Calculated properties

## vanadium monoboride (Pnma, no. 62)
PBEsol+DMFT results
largest paramagnetic-state d-shell local moment at long times: 0.117 μ_B
maximum short-time (τ = 0) d-shell moment: 1.762 μ_B
quasiparticle mass enhancement: 1.177

## RuRh₃Al₄ intermetallic (P4/mmm, no. 123)
OFR2 results
volume: 13.1 Å³ per atom

## magnesium zinc oxide MgZnO₂ (P4̄m2, no. 115), (001) plane strained biaxially by -2%
r2SCAN results
total energy per atom referenced to zero strain: 3.636 meV/atom
mean biaxial stress (tension positive): -2.538 GPa

## Sn₂HfGeN₄ (Cm, no. 8)
PET-MAD-S 1.6 (machine-learned potential) results
min. optical phonon freq. at Γ (imag. as negative): 81.30 cm⁻¹

## tetragonal scheelite BiVO4 (I41/a), -2% biaxial strain in the (001) plane
WC results
calculated lowest direct band-gap energy E_dir: 2.097 eV

## Sn3S5Se (Cm)
r2SCAN+D3(BJ) results
remark: doubtful
directional harmonic mean hole mass ⟨1/mh*⟩⁻¹: 0.625 m_e

## CsYSSe (R3m, no. 160)
PET-OMAD-S (machine-learned potential) results
min. optical phonon freq. at Γ (imag. as negative): 66.87 cm⁻¹
directionally averaged lattice thermal conductivity κL at 300 K: 2.798 W m⁻¹ K⁻¹
basal-plane (⊥ c) lattice thermal conductivity at T = 300 K: 3.307 W m⁻¹ K⁻¹
κL,c(300 K): 1.781 W m⁻¹ K⁻¹
average lattice thermal conductivity of the isotopically pure crystal at 300 K: 2.818 W m⁻¹ K⁻¹

## HfSnGe₂O₈ (I4̄, no. 82)
PBEsol results
static dielectric constant ε0: 18.3

## cadmium cobalt tin selenide CdCoSnSe₄ (I4̄, no. 82)
r2SCAN results
remark: not the ground state
density: 5.269 g/cm³
⟨dNN⟩: 2.471 angstrom
unit cell dimension a: 5.847 angstrom
cell parameter along the c axis: 11.17 angstrom
average distance from the Co site to its 4 nearest neighbors: 2.414 angstrom

## ScCo₂Sn intermetallic (Fm3̄m, no. 225), at 15 GPa
HISS results
DOS within ~0.2 eV of EF: 0.439 states/eV per atom
spin polarisation in the vicinity of the Fermi level: -54.48 %
highest spin magnetic moment among all atomic sites: 1.739 μ_B
measured: ScCo2Sn (Fm-3m) at ambient pressure: ordered moment 0.55 μB (for Co, magnetization at 5 K)

## Pb₃CdTe₂S₂ (Pmmm, no. 47)
PBEsol results
volume: 28.5 Å³ per atom

## lanthana (Pbcn, no. 60)
r2SCAN results
volume: 17.2 Å³ per atom
measured: La2O3 (Ia-3): volume 18.62 Å³/atom (diffraction)

## scandium aluminate (P2₁/m, no. 11)
LDA results
min. optical phonon freq. at Γ (imag. as negative): 124.2 cm⁻¹

## Ge5SSe3Te (R3m), at 1.5 GPa
r2SCAN results
volume: 22.9 Å³ per atom

## Hf₂Sn₂Te₃S₅ (P1, no. 1)
rVV10 results
remark: doubtful: it relaxed to a cell whose proportions differ from the given one's by over 8%
ΔHf: -0.80 eV/atom

## Zr₃VCo₂ intermetallic (Fmm2, no. 42)
MACE-MPA-0 (machine-learned potential) results
volume: 17.2 Å³ per atom

## Ag₂AlBSe₄ (I4̄, no. 82)
LDA results
ΔHf: -0.31 eV/atom

## monoclinic hafnia
PET-MAD-S 1.6 (machine-learned potential) results
volume: 11.6 Å³ per atom
measured: volume 11.53 Å³/atom (diffraction)

## In₂Ga₂Al₂Sb₅As (P1, no. 1)
MACE-MPA-0 (machine-learned potential) results
bulk elastic modulus: 47 GPa

## magnesium sulfide MgS₂ (Pa3̄, no. 205), (001) biaxial strain, ε∥ = +2%, ε⊥ = 0
evGW@r2SCAN results
calculated band gap: 4.71 eV

## FrRbSe₃S (Cm, no. 8)
SG4 results
remark: doubtful: the cell and its end members may not have kept one structure
E_mix (ref. FrRbSe₄ and FrRbS₄, both C2/m): 12.74 meV/atom

## Hf₃MoRu₂ intermetallic (P4/mmm, no. 123)
HSE06 results
volume: 17.2 Å³ per atom

## rock-salt barium monoxide (Fm3̄m, no. 225), [001] axis strained by +2.4%, remaining dimensions unchanged
HSE06 results
calculated lowest direct band-gap energy E_dir: 3.311 eV
total energy per atom referenced to zero strain: 4.323 meV/atom
axial stress under uniaxial loading (tensile positive): 2.588 GPa
measured: unstrained BaO (NaCl type, Fm-3m): smallest direct gap 3.98 eV (single crystal, 2 K, direct gap at X point)

## CsCl-type MnPd, (110) plane strained biaxially by +2%
PET-OMat-S (machine-learned potential) results
remark: not the ground state
total energy per atom referenced to zero strain: 7.276 meV/atom
mean biaxial stress (tension positive): 3.680 GPa